DFT results

compound  symmetry  system  experimental value  theory  remark  result
Ti<sub>2</sub>SnBaO<sub>6</sub>  #38  -  -  DFT (r2SCAN)  -  directionally averaged hole effective mass (harmonic mean) 2.156 m0
alpha-zirconium  -  [0001]–[1-100] shear strain: +1.12%  -  WC  -  average DOS within approximately ±0.2 eV of the Fermi level 1.044 states/eV per atom; average v<sub>F</sub> 3.203 10⁵ m/s
PtSe<sub>2</sub> (platinum(IV) selenide)  -  2D sheet, in-plane strain: +1.5%, biaxial  -  PBE+SOC  -  electron affinity (EA) 4.4 eV
GaVO<sub>4</sub> (gallium orthovanadate)  #65  at p = 10 GPa  -  DFT (PBEsol)  -  electron effective mass 0.75 m0
Zr<sub>2</sub>LaNaO<sub>6</sub>  #123  -  -  DFT (PBE)  without LO-TO splitting  highest phonon wavenumber at q = 0 (without LO–TO splitting) 745 cm-1
HfZrW2Cr2  Imm2  -  -  DFT (PBE)  doubtful: it includes the strain energy of another functional's geometry  heat of formation -0.1 eV per atom
KSrCO3F  P-6m2  -  size of the birefringence 0.1117 (at 532 nm, refractive indices measured at five wavelengths)  DFT (r2SCAN)  -  min. optical phonon freq. at Γ (imag. as negative) 65.44 cm-1; average high-frequency dielectric constant 2.249; mean long-wavelength refractive index 1.500; optical birefringence (extraordinary minus ordinary) -0.108
PbGeSi2O8  C2  -  -  PW91  -  electron effective mass 0.82 m0
ordered Sn<sub>0.5</sub>Si<sub>0.5</sub>O<sub>2</sub>  #164  -  -  DFT-LDA  -  volume per atom 22 Å³ per atom
ReB4  Immm  +0.75% biaxial strain in the (010) plane  -  MACE-MPA-0 (machine-learned potential)  -  elastic strain energy 1.809 meV atom⁻¹; avg. in-plane stress (+ = tension) 4.560 GPa
TiHf<sub>2</sub>N<sub>3</sub>  #12  ordered C2/m structure  -  DFT-LDA  doubtful: it includes the strain energy of another functional's geometry  ΔE relative to the Immm configuration 0.276 meV atom⁻¹
Rb<sub>3</sub>CsF<sub>2</sub>Br<sub>2</sub>  #139  -  -  DFT (PBE)  -  volume per atom 37 Å³ per atom
MgNb<sub>2</sub>O<sub>6</sub> (magnesium metaniobate)  #113  under uniaxial strain of +1.5% in the [110] direction  unstrained MgNb2O6 (columbite, Pbcn): density 5.04 g/cm³  DFT (PBE)  -  cell length a 4.797 Å; lattice parameter c 9.324 Å; density 4.739 g/cm³; average nearest-neighbour interatomic distance 1.939 Å; smallest first-neighbour distance of oxygen 1.835 Å; longest O–X distance (X = first-shell neighbor) 2.243 Å
ScIn<sub>3</sub>O<sub>6</sub>  #148  ordered R-3 structure with 50% unlike-atom pairs  -  DFT (PBE)  doubtful  directionally averaged hole effective mass (harmonic mean) 2.068 m0
PbSi<sub>5</sub>C<sub>5</sub>Sn  #156  -  -  r2SCAN+rVV10  -  average DOS within approximately ±0.4 eV of the Fermi level 0.112 states/eV per atom
Mg6ZnO7  R-3m  -0.5% biaxial strain in the (11-20) plane  -  DFT (PBE)  -  volume per atom 10 Å³ per atom